DFT results

| compound | space group | system | experimental value | functional | remark | result |
|---|---|---|---|---|---|---|
| CaPb2 | R-3m | - | - | MACE-MPA-0 (machine-learned potential) | - | elastic stiffness coefficient c$_{44}$ 19.92 GPa; Poisson's ratio (Voigt–Reuss–Hill average) 0.278; speed of sound (longitudinal, polycrystalline) 2.587 km s⁻¹; polycrystalline shear wave velocity 1.434 km s⁻¹; Debye temperature from elastic wave velocities 145.2 K |
| KZnCoH$_{6}$ | P312, No. 149 | at 5 GPa | - | GGA-PBEsol | - | V/N 9 Å³/atom |
| LaRuN2 | P3121 | on the lattice of LaFeN2 | - | r²SCAN | - | mean nearest-neighbour distance 2.039 Å; ⟨d⟩ from the Ru site to its 4 NNs 1.926 Å |
| Y$_{2}$S$_{3}$ | Fddd, No. 70 | - | Y2S3 (monoclinic, P21/m): band gap = 2.58 eV | HSE12 | - | calculated smallest valence-to-conduction band gap at the same k-point 3.114 eV |
| Y$_{4}$Li$_{4}$Se$_{3}$STe$_{4}$ | Pm, No. 6 | - | - | SG4 | - | directional harmonic mean hole mass ⟨1/m$_{h}$*⟩⁻¹ 0.512 m_0 |
| hexagonal Mn3Sn | P63/mmc | - | ordered moment = 2.54 μB (single crystal, for Mn, single-crystal neutron diffraction at 300 K) | AM05 | - | density of electronic states g(E) within roughly 0.2 eV on either side of the Fermi level 0.863 states/eV per atom; spin polarization near E$_{F}$ -23.58 %; largest local spin magnetic moment μ$_{spin}$ 3.252 μ_B |
| K2LiNiF6 | Fm-3m | - | - | PBE+U | - | largest local spin magnetic moment μ$_{spin}$ 2.320 μ_B |
| CoNi$_{5}$Si$_{3}$ | I$\bar{4}$m2, No. 119 | on the lattice of CoPt5Si3 | - | r²SCAN | - | density of electronic states g(E) within roughly 0.2 eV on either side of the Fermi level 0.557 states/eV per atom; G$_{Hill}$ 37.81 GPa; aggregate Young's modulus Y (VRH) 94.51 GPa; elastic stiffness coefficient c$_{11}$ 121.2 GPa; elastic stiffness coefficient c$_{12}$ 31.08 GPa; elastic stiffness coefficient c$_{13}$ 38.22 GPa |
| BeZnPb$_{2}$As$_{4}$ | I$\bar{4}$2m, No. 121 | - | - | MACE-MPA-0 (machine-learned potential) | - | elastic stiffness coefficient c$_{44}$ 24.49 GPa; Poisson's ratio (Voigt–Reuss–Hill average) 0.350; speed of sound (longitudinal, polycrystalline) 3.638 km s⁻¹; polycrystalline shear wave velocity 1.745 km s⁻¹; Debye temperature from elastic wave velocities 198.6 K |
| La6GeSb2 | Amm2 | - | - | SevenNet-0 (machine-learned potential) | doubtful | lowest optical phonon frequency at Γ (imaginary shown as negative) 22.47 cm⁻¹ |
| InGeP | P6$_{3}$mc, No. 186 | -4.5% biaxial strain in the (11-20) plane, other dimensions held | - | r²SCAN | - | density of electronic states g(E) within roughly 0.2 eV on either side of the Fermi level 0.387 states/eV per atom |
| ZnBiP | P3m1, No. 156 | - | - | r²SCAN | - | formation energy from the elements 0.1 eV per atom |
| La4SnPbO10 | P2/m | +1.5% uniaxial strain along [010] | - | HSE | - | average electron effective mass 0.45 m_0 |
| gahnite (ZnAl$_{2}$O$_{4}$) | - | +3.6% biaxial strain in the (111) plane | - | r²SCAN | - | directional harmonic mean hole mass ⟨1/m$_{h}$*⟩⁻¹ 0.885 m_0; ΔE vs. the undeformed cell 32.65 meV/atom; average in-plane stress (tensile positive) 14.83 GPa |
| tetragonal W$_{5}$Si$_{3}$ | - | +0.8% biaxial strain in the (110) plane | - | HSE | - | V/N 14 Å³/atom |
| Cd2Zn4SSe5 | Cm | - | - | PET-MAD-S 1.6 (machine-learned potential) | - | V/N 24 Å³/atom |
| NaTmSe$_{2}$ | R$\bar{3}$m, No. 166 | - | - | GGA-PBEsol | - | density of electronic states g(E) within roughly 0.2 eV on either side of the Fermi level 2.280 states/eV per atom; avg. Fermi velocity v$_{F}$ 0.599 10⁵ m/s; spin polarization near E$_{F}$ -89.18 %; largest local spin magnetic moment μ$_{spin}$ 1.581 μ_B |
| LaInSe$_{3}$ | R3m, No. 160 | - | - | PET-OMAD-S+D3(BJ) (machine-learned potential) | - | formation energy from the elements -1.0 eV per atom |
| Li$_{5}$PS$_{4}$Cl$_{2}$ | Amm2, No. 38 | -4.5% uniaxial strain along [010] | - | DFT-LDA | - | average electron effective mass 1.21 m_0 |
| MnFeGe | Pmmn, No. 59 | +0.8% biaxial strain in the (001) plane | - | PBEsol+DMFT | - | max. long-lived d moment (PM state) 2.773 μ_B; largest instantaneous d-shell magnetic moment 3.120 μ_B |
| SrLaCu$_{2}$Al$_{12}$ | I4/mmm, No. 139 | - | - | PET-OMAD-S (machine-learned potential) | - | V/N 19 Å³/atom |
| Fe$_{3}$As | P6$_{3}$/mmc, No. 194 | - | - | PBEsol+DMFT | - | max. long-lived d moment (PM state) 1.829 μ_B; largest instantaneous d-shell magnetic moment 2.360 μ_B; m*/m$_{band}$ 4.972 |
| Au$_{3}$Cd | I4/mmm, No. 139 | - | Au3Cd (P4/mmm): volume = 17.46 Å³/atom (diffraction) | BEEF-vdW | - | V/N 19 Å³/atom |
| CO$_{2}$-I | - | at 1.5 GPa | CO2 (Pa-3) at ambient pressure: volume = 14.82 Å³/atom (150 K, diffraction) | HSE06+D3 | - | V/N 13 Å³/atom |